Comparing methods with experiment: lattice constant a

TiAu2 (I4/mmm): calculated: PBEsol 3.413 Å; PBE0 3.424 Å; PBE 3.463 Å; r2SCAN 3.434 Å; LDA 3.387 Å | measured: 3.43 Å; 3.419 Å (C11b)
4H-Ge: calculated: PBEsol 4.009 Å; r2SCAN 4.004 Å; PBE 4.072 Å; HSE06 4.012 Å | measured: 3.99 Å (4-layer polytype, powder X-ray diffraction refinement)
Ca2BN2Br (R-3m): calculated: r2SCAN 3.866 Å | measured: 3.869 Å
β-CuCNS (P63mc): calculated: r2SCAN 3.788 Å; PBEsol 3.762 Å; HSE06 3.888 Å | measured: 3.856 Å (β, 2H, single crystal, X-ray diffraction); 3.85 Å
La3Tl (Pm-3m): calculated: PBEsol 4.969 Å; PBE 5.083 Å; r2SCAN 5.069 Å | measured: 5.13 Å (diffraction); 5.06 Å (diffraction)
dry ice (CO2): calculated: HSE06+D3 5.677 Å; r²SCAN+rVV10 5.403 Å | measured: 5.63 Å (C2 type); 5.62 Å; 5.56 Å (cubic, molecular centres on fcc lattice)
byströmite (MgSb2O6): calculated: PBEsol 4.678 Å; r2SCAN 4.664 Å; PBE 4.727 Å | measured: 4.68 Å (byströmite, tapiolite type); 4.63 Å (trirutile)
MgCu2-type NdPt2: calculated: PBE 7.805 Å; PBE+D3 7.719 Å; PBE0 7.741 Å; PBEsol 7.661 Å; LDA 7.642 Å | measured: 7.694 Å (C15 Cu2Mg type)